formula, symmetry, system, functional, remark, result, experimental value
ordered Sn0.1Si0.9, I-4m2, -, PBE, doubtful: it includes the strain energy of another functional's geometry, formation energy 0.1 eV/atom, -
Nb3Mo3CN5, P3m1, -, MACE-MPA-0 (machine-learned potential), doubtful: it relaxed to a cell whose proportions differ from the given one's by over 8%, formation energy -0.5 eV/atom, -
ordered Cd0.5Zn0.5S0.5Se0.5, P3m1, "biaxial ε∥ = -1%, (0001) plane", HSE06@PBE, -, theoretical smallest direct gap 1.996 eV, "Cd0.5Zn0.5S0.5Se0.5 (wurtzite, P63mc): band gap = 2.43 eV (film, 300 K, optical transmission)"
Ni2InSb, Immm, under 4 GPa, PBE, -, density of states within about 0.2 eV of the Fermi level 0.536 states/eV per atom; mean Fermi velocity 4.715 10⁵ m/s, -
SiGe, P-6m2, "+2.4% biaxial strain in the (10-10) plane, other dimensions held", GFN1-xTB (tight binding), -, lowest optical phonon at the zone centre (negative if imaginary) 49.95 cm⁻¹, -
SrHfO2, R3m, -, MACE-MPA-0 (machine-learned potential), -, formation energy -2.6 eV/atom, -
WNbTe4, -, two-dimensional structure, r2SCAN+rVV10, -, theoretical band gap 0.0 eV, -
ZrS2, Fm-3m, -, r2SCAN, doubtful: so small a gap may close between the k-points, theoretical band gap 0.0 eV, ZrS2 (phase not stated): band gap = 1.7 eV (bulk)
TiSnTaS6, P3m1, "biaxial ε∥ = +2%, (0001) plane", PBE+D3(BJ), -, volume 20 Å³/atom, -
cubic rubidium lead bromide, -, -, PBE+D3(BJ), -, formation energy -1.4 eV/atom, -
rhombohedral antimony, R-3m, uniaxial strain ε = +0.5% along [11-20], PBEsol+SOC, -, theoretical band gap 0.0 eV, unstrained Sb (amorphous): band gap = 0.1 eV
Sn3Nb3C4Ge2, P3m1, -, LDA, doubtful: it includes the strain energy of another functional's geometry, formation energy 0.5 eV/atom, -
InNbS2Se2, Pm, -0.75% uniaxial strain along [001], PBE+rVV10L, -, theoretical band gap 0.0 eV, -
Se, P3121, -, PBE+D3(BJ), -, volume 24 Å³/atom, volume = 26.10 Å³/atom (diffraction)
BaFe2ZrO6, R3, -, LDA, -, largest spin moment on one atom 3.618 μB, -
ordered Sc0.8In0.2N, Immm, "biaxial ε∥ = +1.5%, (001) plane", WC, -, theoretical band gap 0.5 eV, -